[DFT (PBEsol)] AuGa (Pnma): atomic volume = 17.3 A^3/atom [experimental value: volume = 17.14 Å³/atom (diffraction)]
[r2SCAN meta-GGA] Mn2TiSe4 (P-1): magnetic moment per atom = 1.43 μB/atom
[HSE06 hybrid DFT] (100)-oriented Be4B surface (P4/nmm), 10.0 Å film (remark: doubtful: it includes the strain energy of another functional's geometry): γ_surf = 2.16 J m⁻²
[r2SCAN meta-GGA] Ga2Ge2O7 (P21/c), Bi substituting for Ge, 1 in 8: net μ_spin per cell = 1 μ_B, max. atomic spin moment m_s = 0.260 μ_B
[BEEF-vdW] Cd3Zn2SeTe4 (I-4m2), (100) surface, 4.4 Å film: ionisation energy = 5.47 eV
[N12] CrMnPd6 (P4/mmm): density of states within about 0.4 eV of the Fermi energy = 1.214 states/eV per atom, spin polarization near the Fermi level = 30.83 %, max. atomic spin moment m_s = 3.816 μ_B
[r2SCAN meta-GGA] (10-10)-oriented ZrCoGa surface (P-62m), 13.9 Å film: γ_surf = 2.03 J m⁻²
[DFT (PBEsol)] Sc6Ge2PTe3 (C2/m): formation energy from the elements = -1.21 eV atom⁻¹
[r2SCAN meta-GGA] W2Ti3V3Si8 (Pmm2), manganese on the tungsten site (next to 6 Si, 2 Ti and 4 W), 1 in 4: density of states within about 0.4 eV of the Fermi energy = 0.584 states/eV per atom
[DFT-LDA] Ti5TaAl6 (Cmmm), V substituting for Ti (next to 8 Al, 1 Ta and 3 Ti), 1 in 15 (remark: doubtful: it includes the strain energy of another functional's geometry): substitution energy = 0.51 eV
[HSE06 hybrid DFT] YTaSe4 (C2/c): computed band gap = 0.62 eV
[r2SCAN meta-GGA] HfRh3Ge2 (P63/mmc), neutral antisite hafnium on the rhodium sublattice (14-fold site), 36-atom cell: density of states within about 0.4 eV of the Fermi energy = 0.380 states/eV per atom
[DFT (PBEsol)] Na3VBr6 (C2): magnetic moment per atom = 0.20 μB/atom
[HSE06 hybrid DFT] Ga2B4As3Sb3 (P3m1), Be substituting for B (site 3 of 4), 1 in 12 (remark: doubtful: it includes the strain energy of another functional's geometry): substitution energy = 0.10 eV
[DFT (PBEsol)] TaPdZn2 (P4/mmm), neutral antisite zinc on the tantalum sublattice, 32-atom cell, from the pure elements: E_f = 0.33 eV
[PET-OMAD-S+D3(BJ) (machine-learned potential)] InSnTe (R-3m): G_H = 14.29 GPa, isotropic Young's modulus in the Voigt–Reuss–Hill (VRH) scheme = 37.49 GPa, C11 = 53.66 GPa, C12 = 23.77 GPa, C13 = 21.88 GPa, C33 = 55.90 GPa
[HISS] (010)-oriented YNiZn3 surface (P21/m), 8.0 Å film: density of states within about 0.2 eV of the Fermi energy = 0.386 states/eV per atom
[HISS] (001)-oriented CoNiSi surface (Pnma), 3.5 Å film: magnetic moment per atom = 0.90 μB/atom
[DFT-LDA] cubic Laves phase TiCo2, lead on the cobalt site, 1 in 16: density of states within about 0.4 eV of the Fermi energy = 1.557 states/eV per atom, net μ_spin per cell = 0.005 μ_B, max. atomic spin moment m_s = 0.001 μ_B
[r²SCAN+D3(BJ)-ATM] Mg2SiO4 (I-42d), neutral Si interstitial, 56-atom cell: computed maximum bandgap in the neighbourhood of the Fermi energy = 2.844 eV, computed occupied-unoccupied gap = 2.844 eV [experimental value: undoped Mg2SiO4 (forsterite, olivine, Pnma): band gap = 8.8 eV (approximate)]
[r2SCAN meta-GGA] TiIn3 (I4/mmm): density of states within about 0.2 eV of the Fermi energy = 0.486 states/eV per atom, mean Fermi speed = 4.761 10⁵ m/s
[HSE06 hybrid DFT] (100)-oriented Ca8Mg2In surface (Imm2), 8.2 Å film: computed band gap = 0.00 eV
[HSE06 hybrid DFT] GeSi2 (I41/amd), (001) surface, 12.4 Å film, hydrogen-capped: computed band gap = 1.54 eV
[DFT (PBEsol)] ScRh6As4 (P-6m2), neutral As vacancy (9-fold site), 33-atom cell (remark: doubtful: the average over energy may be far from the value at the Fermi level itself, and can even change the other way): density of states within about 0.4 eV of the Fermi energy = 0.522 states/eV per atom